{"formula": "TiPtSe4", "sg": "P2/m", "case": "at 4 GPa", "xc": "LDA", "V/N [Å^3/atom]": 19.3}
{"formula": "RhNi4", "sg": "No. 166", "xc": "PBEsol", "net magnetization [μ_B/atom]": 0.69}
{"formula": "GaAlO3", "sg": "No. 8", "case": "(001) in-plane biaxial strain of +0.5%", "xc": "SevenNet-l3i5 (machine-learned potential)", "strain-induced change in total energy [meV per atom]": 0.555, "mean in-plane stress (negative in compression) [GPa]": 1.724}
{"formula": "GeBi2In2Se7", "sg": "No. 164", "xc": "LAK", "remark": "doubtful: it includes the strain energy of another functional's geometry", "ΔHf [eV atom⁻¹]": -0.38}
{"formula": "BTeCl", "case": "isolated sheet", "xc": "PBE", "calculated band gap [eV]": 2.35}
{"formula": "CoPtPd2Si4", "sg": "No. 6", "case": "ε_[010] = +1%, uniaxial", "xc": "PBEsol", "maximum first-shell Si–neighbour separation r_max [Å]": 2.647, "average transverse strain [%]": -0.407}
{"formula": "Rb4SnS4", "sg": "P-43m", "case": "on the lattice of Cs4SnS4", "xc": "PBEsol", "Voigt–Reuss–Hill shear modulus [GPa]": 2.36, "Hill-averaged Young's modulus [GPa]": 6.26, "elastic stiffness constant C11 [GPa]": 10.41, "elastic stiffness constant C12 [GPa]": 3.64, "elastic stiffness constant C44 [GPa]": 1.85}
{"formula": "GaAl2BN4", "sg": "No. 25", "case": "external pressure of 4 GPa", "xc": "rev-vdW-DF2", "electron band mass [mₑ]": 0.32}
{"formula": "Re2CuGa", "sg": "No. 123", "xc": "PBE", "DOS near EF (about ±0.2 eV) [states/eV per atom]": 0.716, "average electron speed at the Fermi level [10⁵ m/s]": 4.837}
{"formula": "Ge2SiC", "sg": "No. 115", "case": "(001) in-plane biaxial strain of +2%", "xc": "PBEsol", "V/N [Å^3/atom]": 16.8}
{"formula": "MoNi4", "sg": "No. 87", "case": "(001) in-plane biaxial strain of +0.5%", "xc": "r²SCAN", "DOS near EF (about ±0.2 eV) [states/eV per atom]": 0.998}
{"formula": "TiOHCl", "sg": "No. 25", "case": "(001) in-plane biaxial strain of -1.6%", "xc": "PBEsol", "length of lattice vector a [Å]": 2.917, "unit cell dimension b [Å]": 2.940, "c lattice constant [Å]": 5.474, "ρ [g/cm^3]": 3.549, "⟨dNN⟩ [Å]": 1.635, "minimum first-shell coordination distance d_min of H [Å]": 0.996}
{"formula": "ordered InP0.6Sb0.4", "sg": "No. 8", "xc": "MACE-MPA-0 (machine-learned potential)", "Debye temperature (elastic) [K]": 220.7}
{"formula": "VMo3SeTe7", "case": "isolated sheet", "xc": "PBE+D3(BJ)", "DOS near EF (about ±0.2 eV) [states/eV per atom]": 0.361}
{"formula": "MgZn3Cd2O6", "sg": "No. 8", "case": "(100) in-plane biaxial strain of +2%", "xc": "HSE06@PBE", "calculated smallest direct gap [eV]": 2.029}
{"formula": "ordered Sn0.1Si0.4Ge0.5", "sg": "No. 119", "case": "(001) biaxial strain, ε∥ = +3%, ε⊥ = 0", "xc": "GFN1-xTB (tight binding)", "strain-induced change in total energy [meV per atom]": 19.94, "mean in-plane stress (negative in compression) [GPa]": 4.052}
{"formula": "MoSSe", "sg": "No. 164", "expt.": "MoSSe (Janus 2H-type monolayer, P3m1): highest zone-centre phonon = 444 cm⁻¹ (monolayer, 10 K, Raman)", "xc": "rev-vdW-DF2", "remark": "without LO-TO splitting", "maximum zone-center phonon frequency (no LO-TO splitting) [1/cm]": 429}
{"formula": "Cs2AuSbBr6", "sg": "No. 123", "xc": "r²SCAN", "remark": "doubtful", "DOS at the Fermi level [states/eV per atom]": 0.164}
{"formula": "ordered Zr0.5Hf0.5O2", "sg": "No. 115", "case": "external pressure of 9 GPa", "xc": "PBE", "softest optical mode frequency at q = 0 (negative if unstable) [1/cm]": 114.2}
{"formula": "ordered In0.75Ga0.25As", "sg": "No. 25", "xc": "PBEsol", "V/N [Å^3/atom]": 26.8}
{"formula": "NaMnAs", "sg": "No. 129", "case": "(110) in-plane biaxial strain of +1.2%", "xc": "TASK", "net magnetization [μ_B/atom]": 0.00}
{"formula": "ordered Ga0.875Al0.125P", "sg": "No. 115", "case": "(001) in-plane biaxial strain of -1.2%", "xc": "PBEsol", "hole conductivity effective mass (directional harmonic mean) [mₑ]": 0.227, "strain-induced change in total energy [meV per atom]": 2.583, "mean in-plane stress (negative in compression) [GPa]": -1.740}
{"formula": "Ni3Pd", "sg": "C2/m", "xc": "EAM (force field)", "V/N [Å^3/atom]": 12.0}
{"formula": "ScSi2NbO8", "sg": "No. 119", "xc": "PBEsol", "remark": "doubtful: it includes the strain energy of another functional's geometry", "ΔHf [eV atom⁻¹]": -2.93}